Calculated properties

monoclinic Al₄TiO₈ [C2/m] by MACE-MPA-0 (machine-learned potential) → lowest Γ-point phonon frequency excluding acoustic modes (imaginary reported as negative) 70.16 cm^-1
orthorhombic Hf₂Nb₂N₃ [Imm2], in the Hf₂W₂N₃ lattice by r²SCAN → e-ph coupling constant 0.619, electron mean free path at room temperature 4.006 nm
orthorhombic TiNbPtAl₅ [Pmm2] by PBEsol → formation energy from the elements -0.53 eV atom⁻¹
tetragonal SrMgAgSn₂ [I4̄m2], +3% uniaxial deformation along [001], cell otherwise fixed by SevenNet-l3i5 (machine-learned potential) → lowest Γ-point phonon frequency excluding acoustic modes (imaginary reported as negative) 18.76 cm^-1
rhombohedral Ga₆ScAlO₁₂ [R3̄] by r²SCAN+D3(BJ)-ATM → ε_∞ (isotropic average) 3.953, long-wavelength index of refraction (isotropic average) 1.988, birefringence n_∥ − n_⊥ relative to the optic axis -0.053
hexagonal zirconium dialuminide [P6/mmm] by HSE06 (remark: without LO-TO splitting) → highest-frequency Γ mode without LO–TO splitting 415 cm^-1
trigonal NaLiSnF₆ [P312] by PBEsol → static dielectric constant ε_0 7.6
GaAl3B2Sb6 [P3m1] by LDA → calculated E_gap 0.00 eV
tetragonal Co₂MnFe [P4/mmm] by r²SCAN (remark: doubtful) → enthalpy of mixing ΔH_mix from the Pm3̄m end members CoFe and CoMn -31.10 meV atom⁻¹
rhombohedral MgCd₃S₂Se₂ [R3m] by MACE-MPA-0 (machine-learned potential) → average volume per atom 27.4 Å³ per atom
monoclinic Ga2S3 [Cc] by SCAN+rVV10 → average volume per atom 21.5 Å³ per atom; vs expt.: volume 21.34 Å³/atom (294 K, diffraction)
orthorhombic In₅As₂Sb₃ [Imm2], under biaxial strain of -3% in the (001) plane by PBEsol → lowest Γ-point phonon frequency excluding acoustic modes (imaginary reported as negative) 29.73 cm^-1